Simulation summary

crystal; symmetry; system; method; result; experiment
2H-ScCuO2; P63/mmc; -0.75% uniaxial strain along [0001]; HSE06; "lattice constant a 3.237 Å; unit-cell edge length c 11.32 Å; D_calc 4.543 g/cc; mean NN distance 1.901 Å; minimum distance from Cu to its nearest neighbors 1.828 Å; distance from copper to the furthest atom in its first coordination sphere 1.828 Å"; unstrained ScCuO2 (P63/mmc): a = 3.223, c = 11.413 Å
In4Al2N3Sb3; P3m1; at 1.5 GPa; r2SCAN+rVV10; "lattice constant a 3.276 Å; unit-cell edge length c 25.80 Å; D_calc 6.376 g/cc; mean NN distance 2.310 Å; minimum distance from In to its nearest neighbors 2.083 Å; distance from indium to the furthest atom in its first coordination sphere 2.254 Å"; -
Al1 In2 Pd1 Rh2 Zr3; #38; -; r2SCAN; "lattice constant a 3.434 Å; lattice parameter b 13.07 Å; unit-cell edge length c 7.419 Å; D_calc 8.401 g/cc; mean NN distance 2.672 Å; minimum distance from Al to its nearest neighbors 2.507 Å"; -
Mo3Ru3Co2; Pmm2; -; PBEsol; "lattice constant a 2.695 Å; lattice parameter b 4.284 Å; unit-cell edge length c 9.264 Å; D_calc 11.01 g/cc; mean NN distance 2.577 Å"; -
As1 Ga1 In1 P1; #8; +1% uniaxial deformation along [001]; r2SCAN; "lattice constant a 13.58 Å; lattice parameter b 4.076 Å; unit-cell edge length c 7.150 Å; D_calc 4.949 g/cc; mean NN distance 2.448 Å; minimum distance from In to its nearest neighbors 2.514 Å"; -
La2Cu2O5; Pbam; +1.2% biaxial strain in the (001) plane; r2SCAN; "lattice constant a 5.503 Å; lattice parameter b 10.63 Å; unit-cell edge length c 3.864 Å; D_calc 7.126 g/cc; mean NN distance 2.041 Å; minimum distance from Cu to its nearest neighbors 1.912 Å"; La2Cu2O5 (Pbam): a = 5.535, b = 10.449, c = 3.873 Å (10 K, diffraction, on the paper's own axes)
Ni1 Zn7; #225; biaxially strained by -3.6% in the (111) plane; r2SCAN; "lattice constant a 7.438 Å; D_calc 8.368 g/cc; mean NN distance 2.561 Å; minimum distance from Ni to its nearest neighbors 2.561 Å; distance from nickel to the furthest atom in its first coordination sphere 2.696 Å; perpendicular strain ε⊥ along the (111) normal 3.935 %"; -
Cu1 Sr1; #194; -; r2SCAN; "lattice constant a 4.291 Å; unit-cell edge length c 15.62 Å; D_calc 4.032 g/cc; mean NN distance 2.832 Å; shortest interatomic distance involving Cu 2.478 Å"; -
Mg3 Pt3 Zn2; #71; biaxially strained by +0.5% in the (001) plane; r2SCAN; "lattice constant a 3.651 Å; lattice parameter b 4.079 Å; unit-cell edge length c 16.38 Å; D_calc 10.74 g/cc; mean NN distance 2.688 Å; minimum distance from Mg to its nearest neighbors 2.730 Å"; -
Hg1 Pb1 Se2; #156; -; r2SCAN; "lattice constant a 4.349 Å; unit-cell edge length c 7.368 Å; D_calc 7.783 g/cc; mean NN distance 2.732 Å; shortest interatomic distance involving Pb 2.902 Å"; -
hcp Fe; -; -; r2SCAN; "lattice constant a 2.434 Å; unit-cell edge length c 3.845 Å; D_calc 9.405 g/cc; mean NN distance 2.381 Å; minimum distance from Fe to its nearest neighbors 2.381 Å; distance from iron to the furthest atom in its first coordination sphere 2.434 Å"; Fe (cubic): density = 7.86 g/cm³ (293 K)
Ag2 Mg1 Se4 Zr1; #82; biaxially strained by +1.2% in the (001) plane; HSE06; "lattice constant a 6.169 Å; unit-cell edge length c 11.72 Å; D_calc 4.819 g/cc; mean NN distance 2.585 Å; minimum distance from Zr to its nearest neighbors 2.542 Å; distance from zirconium to the furthest atom in its first coordination sphere 2.542 Å"; -
Cd3 Hg2 S4 Te1; #160; -; r2SCAN; "lattice constant a 4.263 Å; unit-cell edge length c 52.34 Å; D_calc 6.013 g/cc; mean NN distance 2.577 Å; minimum distance from Hg to its nearest neighbors 2.541 Å; distance from mercury to the furthest atom in its first coordination sphere 2.839 Å"; -
Bi4 I2 Ru1; #87; -; HSE06+D3; "lattice constant a 11.92 Å; unit-cell edge length c 6.747 Å; D_calc 8.253 g/cc; mean NN distance 2.907 Å"; a = 11.839, c = 6.697 Å
Bi1 Pd8 Sn2; #12; +1.6% uniaxial deformation along [100]; r2SCAN; "lattice constant a 15.04 Å; lattice parameter b 4.053 Å; unit-cell edge length c 6.474 Å; D_calc 11.48 g/cc; mean NN distance 2.692 Å; minimum distance from Sn to its nearest neighbors 2.665 Å"; -
PtCoO2; R-3m; -1% uniaxial strain along [1-100]; r2SCAN; "lattice constant a 2.803 Å; unit-cell edge length c 17.82 Å; D_calc 11.66 g/cc; mean NN distance 1.916 Å; minimum distance from Co to its nearest neighbors 1.888 Å; distance from cobalt to the furthest atom in its first coordination sphere 1.894 Å"; unstrained PtCoO2 (delafossite, R-3m): a = 2.82, c = 17.8 Å
Au1 In1 Ni4; #12; pressure: 5 GPa; r2SCAN; "lattice constant a 8.520 Å; lattice parameter b 3.481 Å; unit-cell edge length c 5.441 Å; D_calc 11.86 g/cc; mean NN distance 2.534 Å; minimum distance from Au to its nearest neighbors 2.607 Å"; -
wurtzite ZnPo; -; biaxially strained by +1% in the (0001) plane; r2SCAN; "lattice constant a 4.507 Å; unit-cell edge length c 7.308 Å; D_calc 7.088 g/cc; mean NN distance 2.748 Å; minimum distance from Zn to its nearest neighbors 2.748 Å; distance from zinc to the furthest atom in its first coordination sphere 2.755 Å"; unstrained ZnPo (sphalerite, F-43m): density = 7.2 g/cm³
Ge5 Si3; #160; biaxially strained by +1.5% in the (0001) plane; HSE06; "lattice constant a 4.006 Å; unit-cell edge length c 38.45 Å; D_calc 4.170 g/cc; mean NN distance 2.415 Å; minimum distance from Ge to its nearest neighbors 2.407 Å; distance from germanium to the furthest atom in its first coordination sphere 2.463 Å"; -
Pd1 Te5; #12; biaxially strained by -1% in the (001) plane; r2SCAN; "lattice constant a 7.892 Å; lattice parameter b 4.063 Å; unit-cell edge length c 11.07 Å; D_calc 6.978 g/cc; mean NN distance 2.814 Å; minimum distance from Te to its nearest neighbors 2.683 Å"; -
Ga5As2Sb3; I-4m2; -; HSE06; "lattice constant a 4.216 Å; unit-cell edge length c 29.69 Å; D_calc 5.436 g/cc; mean NN distance 2.567 Å; minimum distance from Ga to its nearest neighbors 2.508 Å; distance from gallium to the furthest atom in its first coordination sphere 2.628 Å"; -
Cu7 Ir1; #187; -; r2SCAN; "lattice constant a 4.085 Å; unit-cell edge length c 7.296 Å; D_calc 10.03 g/cc; mean NN distance 2.368 Å"; -
Co2 Fe9 Ni1; #123; -; r2SCAN; "lattice constant a 4.031 Å; unit-cell edge length c 8.504 Å; D_calc 8.163 g/cc; mean NN distance 2.456 Å"; -
Co3 Mo3 Pt1; #160; pressure: 8 GPa; PBEsol; "lattice constant a 2.640 Å; unit-cell edge length c 44.85 Å; D_calc 12.14 g/cc; mean NN distance 2.554 Å; mean bond length between the Pt site and its 12 nearest neighbours 2.628 Å"; -